FeAlO₂ (R3̄m, no. 166) by r2SCAN+U => net magnetic moment μ 0.8 μB per atom
Sb₆O₁₃ (Cm, no. 8) by r2SCAN+D3 => ρ 5.62 g/cm^3, energy relative to competing phases 51 meV atom⁻¹
Mn₂ThSi₄O₁₂ (P4/nbm, no. 125) by r2SCAN+U+rVV10 => ρ 4.77 g/cm^3
Cs₂KP₇ (P1, no. 1) by r²SCAN => net magnetic moment μ 0.0 μB per atom
GdNiGa₄ (Cmcm, no. 63) by r²SCAN => formation energy from the elements -0.6 eV per atom
rock-salt HgS (Fm-3m) by GGA-PBE => average volume per atom 22 Å^3/atom [expt.: HgS (F-43m): volume = 25.05 Å³/atom (diffraction)]
RbCuZrS₃ (Cmmm, no. 65) by r2SCAN+rVV10 => mass of sulfur liberated in step 1 relative to initial sample mass 7.1 %
LiURuO₆ (P3̄1c, no. 163) by r²SCAN => ρ 7.17 g/cm^3, energy relative to competing phases 22 meV atom⁻¹, energy of cohesion 5.61 eV per atom
WCl₃ (R3̄c, no. 167) by r2SCAN+U => largest atom-resolved magnetic moment 1.88 μB, spontaneous magnetization 0.00 T, energy by which FM order is favored over the best competing order -6.8 meV per magnetic atom
CoI2 (Pna21) by r2SCAN+U+rVV10 => formation energy from the elements -0.3 eV per atom [expt.: CoI2 (P-3m1): formation enthalpy = -88.7 kJ/mol (298 K)]
Li4La5C2 (I4/mmm) by r2SCAN+rVV10 => average volume per atom 24 Å^3/atom
Ru2VIn (Fm-3m) by r²SCAN => ρ 10.32 g/cm^3, energy of cohesion 5.14 eV per atom, DOS at the Fermi level 0.154 per eV per atom
Li₃CoFeO₅ (P2₁, no. 4) by r2SCAN+U => net magnetic moment μ 0.0 μB per atom
CaCuAs (P6₃/mmc, no. 194) by HSE => calculated E_g 0.0 eV
CsAsF₆ (R3̄m, no. 166) by r2SCAN+rVV10 => formation energy from the elements -2.7 eV per atom
CaSe·2H₂O (P4mm, no. 99), compare: mixture by PBEsol against the same mixture => PBEsol energy relative to the mixture of competing phases 53 meV atom⁻¹